First-principles data

When rhombohedral Mg$_{2}$ScTaO$_{6}$ [R3] is calculated with HSE06 hybrid DFT, the theoretical band gap E$_{g}$ is 6.15 eV.
We ran PBEsol, Reuss's bound at 300 K on Tl2HgGeTe4 [I-42m] and found that its B$_{R}$ (300 K, PBEsol) is 22.6 GPa.
When Li2SrTa2O7 [I4/mmm] is calculated with r2SCAN+rVV10, the shear modulus G is 87 GPa and the elastic modulus (E) is 210 GPa.
When rhombohedral Y$_{2}$Ni$_{11}$Be$_{6}$ [R$\bar{3}$m] is calculated with r2SCAN meta-GGA, the magnetization M is 0.00 Bohr magnetons per atom.
We ran GGA-PBE on rhombohedral NiBO$_{3}$ [R$\bar{3}$] (compare: mixture) and found that its equilibrium volume V$_{0}$ (GGA-PBE) is 8.49 A^3/atom, its energy of formation calculated with the PBE functional is -1.488 eV/atom and its maximum atomic magnetic moment (PBE) is 1.34 μ_B.
When RhTa2S6 [C2/m] is calculated with rev-vdW-DF2, the ρ is 6.36 g cm⁻³, the E$_{compound}$ − E$_{competing}$ phases is 51 meV/atom and the total density of states (TDOS) at E$_{F}$ is 0.28 per eV per atom.
When polar lithium osmate is calculated with r2SCAN meta-GGA, the ρ is 8.33 g cm⁻³ and the cohesion energy is 5.16 eV/atom.
When tetragonal PaOs$_{4}$B$_{4}$ [P4$_{2}$/n] is calculated with r2SCAN meta-GGA, the ρ is 15.23 g cm⁻³, the cohesion energy is 7.48 eV/atom and the total density of states (TDOS) at E$_{F}$ is 0.39 per eV per atom.
We ran r2SCAN meta-GGA on hexagonal Ba$_{3}$La$_{2}$As$_{4}$ [P6$_{3}$/mcm] and found that its V/N is 33.9 A^3/atom.
We ran r2SCAN+U on orthorhombic KCrF$_{5}$ [Immm] and found that its ρ is 3.00 g cm⁻³.
When monoclinic Sc$_{3}$CNF$_{2}$ [P2$_{1}$/m] is calculated with r2SCAN+rVV10, the ΔH$_{f}$ is -2.57 eV/atom.
We ran r2SCAN meta-GGA on cubic MgAl$_{3}$ [Pm$\bar{3}$m] (no spin) and found that its bulk modulus B is 75 GPa.
When hexagonal bismuth tellurium chloride [P6$_{3}$mc] is calculated with r2SCAN+D3, the ρ is 6.21 g cm⁻³ and the E$_{compound}$ − E$_{competing}$ phases is -29 meV/atom.
We ran r2SCAN meta-GGA on rhombohedral cobalt(III) oxide hydroxide [R3m] (no spin) and found that its ΔH$_{f}$ is -1.25 eV/atom.
We ran r2SCAN+U on Ra2FeRuO6 [R-3m] and found that its maximum local moment m$_{max}$ is 3.98 μ_B, its magnetisation μ$_{0M}$ is 0.00 T and its min(E$_{non}$-FM) − E$_{FM}$ is -107 meV per magnetic atom.
When orthorhombic LaSiSb [Cmcm] is calculated with r2SCAN+rVV10, the ρ is 6.03 g cm⁻³, the E$_{compound}$ − E$_{competing}$ phases is 168 meV/atom, the cohesion energy is 4.79 eV/atom and the total density of states (TDOS) at E$_{F}$ is 0.31 per eV per atom.
We ran r2SCAN meta-GGA on cubic Na$_{2}$PtHg [Fm$\bar{3}$m] and found that its V/N is 20.4 A^3/atom.
When monoclinic Pd$_{2}$SeS$_{2}$Cl [C2/m] is calculated with HSE06 hybrid DFT, the theoretical direct band gap is 1.35 eV.
We ran HSEsol on orthorhombic Cs$_{2}$PdSb$_{2}$ [Cmcm] and found that its V/N is 41.0 A^3/atom.
When full-Heusler Co$_{2}$ZrSn is calculated with r2SCAN meta-GGA, the bulk modulus B is 162 GPa.
We ran r2SCAN+rVV10 on CsHgF [P4/nmm] and found that its magnetization M is 0.00 Bohr magnetons per atom.
When orthorhombic Cm$_{3}$Pd$_{2}$Ga$_{5}$Al$_{4}$ [Immm] is calculated with r2SCAN meta-GGA, the V/N is 18.7 A^3/atom.
We ran r2SCAN meta-GGA on orthorhombic Ba$_{3}$Nb$_{2}$Tc$_{2}$O$_{12}$ [Amm2] and found that its maximum local moment m$_{max}$ is 1.48 μ_B, its magnetisation μ$_{0M}$ is 0.00 T and its min(E$_{non}$-FM) − E$_{FM}$ is -398.7 meV per magnetic atom.
We ran GGA-PBE on LiVSi2O6 [C2/c] and found that its shear modulus G is 64 GPa and its elastic modulus (E) is 162 GPa.
We ran HSE06 hybrid DFT on monoclinic ordered Sr$_{0.5}$Ca$_{0.5}$H$_{2}$ [P2$_{1}$/m] and found that its theoretical band gap E$_{g}$ is 4.06 eV.
We ran r2SCAN+U on rhombohedral Li$_{2}$V$_{3}$O$_{7}$ [R3] and found that its magnetization M is 0.25 Bohr magnetons per atom.
When Li2MnReO6 [R3] is calculated with r2SCAN meta-GGA, the ΔH$_{f}$ is -1.99 eV/atom.
When ramsdellite MnO2 [Pnma] is calculated with r2SCAN+U+rVV10, the V/N is 9.8 A^3/atom. In the lab, it shows a volume of 9.85 Å³/atom (diffraction).
We ran r2SCAN meta-GGA on monoclinic CsNiSn$_{2}$O$_{6}$ [C2/m] and found that its ΔH$_{f}$ is -1.63 eV/atom.
We ran r2SCAN meta-GGA on VPtSi [Pnma] and found that its magnetization M is 0.00 Bohr magnetons per atom.
When hexagonal diterbium trioxide [P6$_{3}$/mmc] is calculated with r2SCAN meta-GGA (remark: 4f moments left out), the magnetization M is 0.00 Bohr magnetons per atom.
We ran r2SCAN meta-GGA on monoclinic sodium phosphanide [P2$_{1}$/m] and found that its V/N is 15.4 A^3/atom.